Computed values

r²SCAN run on rhombohedral MgZn2O3 (space group R3), point defect Ga_Zn (site 2 of 2), 1 out of 8 finished: theoretical widest gap in the density of states around E_F = 1.733 eV, theoretical gap between the highest occupied and lowest unoccupied levels = 0.000 eV; vs experiment: MgZn2O3 (alloy, P63mc): band gap = 3.99 eV (film, optical transmission)
GGA-PBEsol run on orthorhombic Fe2PtNi(110) surface (space group Pmmm), d_slab = 4.2 Å finished: electronic density of states near the Fermi level (within about 0.2 eV) = 1.107 states/eV per atom, electron spin polarization in an energy window around E_F = -62.41 %, largest local magnetic moment (spin contribution) = 2.982 μB
SCAN run on monoclinic PdSeS(001) surface (space group P21/c), d_slab = 11.4 Å (remark: doubtful: it includes the strain energy of another functional's geometry) finished: surface energy = 0.78 J m-2
r²SCAN run on 2H-tantalum disulphide (space group P63/mmc), 2D sheet, 3-layer-thick film finished: electronic density of states near the Fermi level (within about 0.2 eV) = 0.722 states/eV per atom
RPBE run on tetragonal Mn2CdSi(110) surface (space group P4/mmm), d_slab = 7.7 Å finished: magnetization M = 1.33 μB per atom
HSE03 run on rhombohedral ordered Mg0.5Zn0.5O(11-20) surface (space group R3m), d_slab = 4.8 Å finished: VBM depth below vacuum = 6.38 eV
GGA-PBEsol run on tetragonal ordered Al0.75In0.25 (space group I4/mmm) finished: mean atomic volume = 18.6 Å³ per atom
r²SCAN run on MgCdS2 (space group P3m1), (11-20) surface, 10.2 Å film finished: surface energy = 0.53 J m-2